Simulation summary

According to r²SCAN, MgZnSn2O6 (R3, no. 146) has a cell volume per atom of 11.3 Å³/atom.

At the HSE level, Al4BAs3Sb2 (Cm, no. 8) shows an E_f of -0.30 eV atom⁻¹.

At the vdW-DF-C09 level, L-Mg2NF shows a cell volume per atom of 11.1 Å³/atom. Experimentally, it has a volume of 11.00 Å³/atom (diffraction).

According to GGA-PBEsol, In2Te5 (I4/m, no. 87) (-4.5% biaxial strain parallel to (001)) has a strain energy per atom of 25.31 meV atom⁻¹ and an average in-plane normal stress (+ tensile, − compressive) of -3.251 GPa.

At the GGA-PBEsol level, Sr3Ca3PbS8 (R-3m, no. 166) (remark: doubtful: the gap is so narrow that the bands may be inverted) shows an average electron effective mass of 0.22 m0.

According to PET-MAD-S 1.6+D3(BJ) (machine-learned potential), In7As3Sb4 (R3m, no. 160) has an E_f of -0.25 eV atom⁻¹.

At the WC level, Sc4FeRu3 (Im-3m, no. 229) shows a density of states within about 0.4 eV of the Fermi energy of 1.008 states/eV per atom, a spin polarization ratio near the Fermi energy of -39.02 % and a largest atomic spin magnetic moment of 1.628 μ_B.

According to optB86b-vdW, 3R-MoSe2 (R3m) (+1.5% uniaxial strain along [1-100], other dimensions held) has a computed minimum direct band gap of 1.413 eV. Experimentally, unstrained MoSe2 (P63/mmc) has a smallest direct gap of 1.47 eV (single crystal, optical absorption).

At the OFR2 level, Ba3GaO (Pm-3m, no. 221) shows a cell volume per atom of 30.8 Å³/atom.

At the HSE12s level, NiInSn (I4/mmm) shows a computed Eg of 0.00 eV.

According to r2SCAN+SOC, ZrSeTe (C2/m, no. 12) ([100] axis strained uniaxially by -0.8%) has a computed Eg of 0.00 eV.

At the HSE level, Ti5Pt3 (Im-3m, no. 229) shows a computed Eg of 0.00 eV.

At the r²SCAN level, Sc4SnN2Se (P-6m2, no. 187) shows a density of states within about 0.2 eV of the Fermi energy of 0.349 states/eV per atom.

At the ωB97X level, GeSi2 (P-3m1, no. 164) shows a computed Eg of 5.29 eV.

According to GGA-PBEsol, Ga2SiTe (I-42d, no. 122) (remark: doubtful) has an average high-frequency dielectric constant of 14.55 and a long-wavelength index of refraction (isotropic average) of 3.815.

According to r²SCAN, CsCl-type IrAl ([001] axis strained uniaxially by -1.5%) (remark: without LO-TO splitting) has a highest Γ-point phonon frequency of 299 cm^-1.

At the r²SCAN level, InAl5P4As2 (P3m1, no. 156) shows a softest optical mode frequency at q = 0 (negative if unstable) of 41.72 cm^-1.

At the HSE level, Al6Si5 (R-3c, no. 167) (-0.8% biaxial strain parallel to (0001)) shows a computed minimum direct band gap of 1.335 eV, a strain energy per atom of 1.334 meV atom⁻¹ and an average in-plane normal stress (+ tensile, − compressive) of -1.402 GPa.

According to HSE, ZnIr2S4 (Fd-3m, no. 227) has a computed Eg of 2.15 eV.

At the TM level, B11 TiAg (P4/nmm, no. 129) shows an E_f of -0.05 eV atom⁻¹. Measurements on it find a formation enthalpy of -3.199 kJ/mol (powder, direct synthesis calorimetry).

At the r²SCAN level, Ir2As2TeSe (P21, no. 4) shows a ρ_calc of 10.86 g/cc, a mean nearest-neighbour (NN) spacing of 2.497 angstrom, an a-axis lattice constant of 6.095 angstrom, a b of 6.097 angstrom, a c-axis length of 6.097 angstrom and an angle β between the conventional lattice vectors a and c of 90.87 °.

According to PET-OMAD-S (machine-learned potential), Pb4SSe2Te (R3m, no. 160) (at 6 GPa) has a softest optical mode frequency at q = 0 (negative if unstable) of 47.25 cm^-1.

At the SevenNet-l3i5 (machine-learned potential) level, Ru4Al3In9 (P1, no. 1) (+2.4% biaxial strain parallel to (001)) (remark: without LO-TO splitting) shows a highest Γ-point phonon frequency of 332 cm^-1.

At the GGA-PBEsol level, α-WSnO4 shows a cell volume per atom of 13.6 Å³/atom. In experiments on it, the volume is 13.65 Å³/atom (diffraction).

According to GGA-PBEsol, TiNiZnIn (F-43m) has a density of states within about 0.2 eV of the Fermi energy of 0.528 states/eV per atom, an average Fermi velocity of 3.834 10⁵ m/s, a VRH shear modulus G of 39.75 GPa, a Hill-averaged Young's modulus of 108.6 GPa, an elastic modulus C11 of 158.1 GPa and an elastic modulus C12 of 124.5 GPa.

According to r²SCAN, Sc3Pt2Zn (P4/mmm, no. 123) has a Drude plasma energy ħω_p averaged over directions of 5.136 eV, an intraband plasma frequency ωp (E ∥ ab) of 5.913 eV, an ωp ∥ c of 3.037 eV, a (ρλ)_avg over directions of 11.68 10⁻¹⁶ Ω m², a bulk resistivity × MFP, basal plane of 9.058 10⁻¹⁶ Ω m² and a ρλ product along [001] of 27.65 10⁻¹⁶ Ω m².

At the OFR2 level, CdZn3Se3Te (Cm, no. 8) shows a cell volume per atom of 25.1 Å³/atom.

At the GGA-PBEsol level, Cd2ZnTe3 (Cmc21, no. 36) shows an E_f of -0.37 eV atom⁻¹.

According to GGA-PBEsol, NaBaLaWO6 (F-43m, no. 216) has a computed Eg of 2.51 eV.

At the GGA-PBEsol level, ZrTaZn (Imma, no. 74) shows an isotropic aggregate VP of 4.605 km/s, a transverse acoustic velocity vT in polycrystalline form of 2.445 km/s and a Debye temperature from elastic wave velocities of 309.7 K.

According to DFT-LDA, LaZr2Ir2 (I4/mmm, no. 139) (keeping the LaTa2Ir2 lattice) has a density of states within about 0.2 eV of the Fermi energy of 0.684 states/eV per atom.

According to GGA-PBEsol, Rb2RuBr6 (Fm-3m, no. 225) has a density of states within about 0.2 eV of the Fermi energy of 0.599 states/eV per atom, a spin polarization ratio near the Fermi energy of -99.66 %, a VRH shear modulus G of 6.60 GPa, a Hill-averaged Young's modulus of 17.16 GPa, an elastic modulus C11 of 20.01 GPa and an elastic modulus C12 of 11.40 GPa.